Computed values

[DFT-PBEsol] Nb4C3 (niobium carbide) (space group R-3m): average volume per atom = 12.2 Å^3/atom
[DFT-PBEsol] Pd-Cu compound Pd3Cu2 (space group R-3m): average volume per atom = 13.4 Å^3/atom
[DFT-PBEsol] MnCoRu4Sb2 (space group P4/mmm), 2 + 2 superlattice (remark: not the ground state): average volume per atom = 14.4 Å^3/atom
[hybrid DFT (HSE06)] RuFeSrBaO6 (space group F-43m), 1/1 superlattice (remark: not the ground state): average volume per atom = 12.4 Å^3/atom
[DFT (r2SCAN)] β-cristobalite-type GeO2 (space group I-42d) (remark: doubtful: two programs disagree under PBEsol): average volume per atom = 16.1 Å^3/atom [expt.: GeO2 (P42/mnm): volume 9.21 Å³/atom (diffraction)]
[DFT-PBEsol] Zn2Ni2SrBaSi2Ge2 (space group P2), 2/2 superlattice: average volume per atom = 18.2 Å^3/atom
[DFT (r2SCAN)] CsCl-type rhodium aluminide: average volume per atom = 13.2 Å^3/atom
[DFT (r2SCAN)] SrMgSb (space group I4/mmm): average volume per atom = 29.7 Å^3/atom
[hybrid DFT (HSE06)] AlNbO4 (aluminum orthoniobate) (space group Fd-3m): average volume per atom = 12.1 Å^3/atom
[SevenNet-l3i5 (machine-learned potential)] PtTe (platinum telluride) (space group P63/mmc): average volume per atom = 22.3 Å^3/atom [expt.: volume 19.93 Å³/atom (diffraction)]
[DFT (r2SCAN)] Cu-Sn compound Cu3Sn (space group P63/mmc): average volume per atom = 14.1 Å^3/atom [expt.: Cu3Sn (Cmcm): volume 14.29 Å³/atom (293 K, diffraction)]
[DFT-PBEsol] Pt-Co-Ni-Al compound Pt2CoNi2Al3 (space group R3m): average volume per atom = 12.7 Å^3/atom